{"compound": "Nb2WB6", "space_group": "R-3m", "method": "HISS", "volume [Å³ per atom]": 8.9}
{"compound": "Mo₅Al", "space_group": "Cmmm, no. 65", "method": "r2SCAN-L", "computed band gap [eV]": 0.00}
{"compound": "cooperite (PtS)", "system": "+1% uniaxial strain along [100]", "lab value": "unstrained PtS (P42/mmc): volume 18.36 Å³/atom (diffraction)", "method": "r2SCAN", "volume [Å³ per atom]": 18.8}
{"compound": "Cs₄AuHCl₂", "space_group": "P2/m, no. 10", "system": "+1.5% uniaxial strain along [010], other dimensions held", "method": "LAK", "computed band gap [eV]": 2.62}
{"compound": "CsRbOsO₄", "space_group": "I4̄, no. 82", "method": "PBEsol", "remark": "without LO-TO splitting", "highest zone-center phonon [cm⁻¹]": 883}
{"compound": "PtSSe", "space_group": "C2/m", "system": "+2.4% biaxial strain in the (100) plane, other dimensions held", "method": "rVV10", "remark": "without LO-TO splitting", "highest zone-center phonon [cm⁻¹]": 297}
{"compound": "CaMg3H4N4", "space_group": "P2", "method": "PET-OMat-S (machine-learned potential)", "shear modulus (Hill average) [GPa]": 34.85, "Young's modulus (Hill average) [GPa]": 90.03, "highest zone-centre vibration of the computed cell [cm⁻¹]": 3165, "Poisson's ratio (Hill average)": 0.292, "longitudinal speed of sound in a polycrystal [km/s]": 7.304, "transverse speed of sound in a polycrystal [km/s]": 3.961}
{"compound": "CsGeSbCl6", "space_group": "P312", "method": "HSE06", "computed smallest direct gap [eV]": 3.951}
{"compound": "AlVO₄", "space_group": "F4̄3m, no. 216", "system": "+2% biaxial strain in the (001) plane", "method": "HSE06", "computed smallest direct gap [eV]": 5.206, "energy relative to the unstrained cell [meV/atom]": 4.049, "mean in-plane stress, positive in tension [GPa]": 1.570}
{"compound": "Ag₂ZnSnS₃Te", "space_group": "Cm, no. 8", "method": "MACE-MPA-0+D3(BJ) (machine-learned potential)", "remark": "without LO-TO splitting", "highest zone-center phonon [cm⁻¹]": 305}
{"compound": "In2AlPSb2", "space_group": "I-4m2", "method": "LDA", "remark": "doubtful: the gap is so narrow that the bands may be inverted", "electron effective mass [electron masses]": 0.03}
{"compound": "SiC₂O₄", "space_group": "C2/c, no. 15", "method": "rVV10", "remark": "without LO-TO splitting", "highest zone-center phonon [cm⁻¹]": 1642}
{"compound": "MnCo₄Pd", "space_group": "P2/m, no. 10", "method": "LDA", "density of states within about 0.2 eV of the Fermi level [states/eV per atom]": 0.944, "spin polarisation near the Fermi level [%]": -50.06, "largest spin moment on one atom [μB]": 3.332}
{"compound": "Ta₅Ni", "space_group": "C2/m, no. 12", "method": "PET-OMat-S (machine-learned potential)", "lowest optical phonon at the zone centre (negative if imaginary) [cm⁻¹]": 98.51}
{"compound": "theta-Al₂O₃", "space_group": "C2/m, no. 12", "system": "-1.5% uniaxial strain along [010]", "method": "rigid-ion Morse (force field)", "energy relative to the unstrained cell [meV/atom]": 2.011, "uniaxial stress, positive in tension [GPa]": -4.891}
{"compound": "Sc₂NbSi₂", "space_group": "P4/mbm, no. 127", "method": "PBEsol", "volume [Å³ per atom]": 17.4}
{"compound": "ordered Sn₀.₅Ge₀.₅O₂", "space_group": "I4̄m2, no. 119", "system": "+1% biaxial strain in the (001) plane", "method": "r2SCAN", "lattice constant a [Å]": 3.902, "lattice constant c [Å]": 9.586, "density [g/cm³]": 5.809, "mean distance to the nearest neighbour [Å]": 1.924, "shortest distance from O to its first shell of neighbours [Å]": 1.856, "longest distance from O to its first shell of neighbours [Å]": 2.076}
{"compound": "SrCuPb", "space_group": "I4₁md, no. 109", "method": "r2SCAN+SOC", "computed band gap [eV]": 0.00}
{"compound": "K2ThSnS4", "space_group": "P2/m", "method": "r2SCAN+D3(BJ)-ATM", "hole mass (harmonic mean over directions) [m_e]": 0.602}
{"compound": "Fr₂MnI₆", "space_group": "Fm3̄m, no. 225", "method": "HSE06", "magnetic moment [μB per atom]": 0.33}
{"compound": "CsNaLiP", "space_group": "R3m, no. 160", "method": "OFR2", "formation energy [eV per atom]": -0.42}
{"compound": "Cs₃AgTe", "space_group": "P6₃/m, no. 176", "method": "SevenNet-0 (machine-learned potential)", "remark": "without LO-TO splitting", "highest zone-center phonon [cm⁻¹]": 179}
{"compound": "ScTi", "space_group": "P3̄m1, no. 164", "system": "2 + 2 superlattice", "method": "r2SCAN", "remark": "doubtful", "Drude plasma energy (mean over directions) [eV]": 3.045, "Drude plasma energy (in the basal plane) [eV]": 3.169, "Drude plasma energy (along c) [eV]": 2.780, "resistivity times mean free path, ρλ (mean over directions) [10⁻¹⁶ Ω m²]": 15.53, "resistivity times mean free path, ρλ (in the basal plane) [10⁻¹⁶ Ω m²]": 14.74, "resistivity times mean free path, ρλ (along c) [10⁻¹⁶ Ω m²]": 17.39}
{"compound": "TiPt₂Cu", "space_group": "I4/mmm, no. 139", "method": "HSE06", "bulk modulus [GPa]": 226}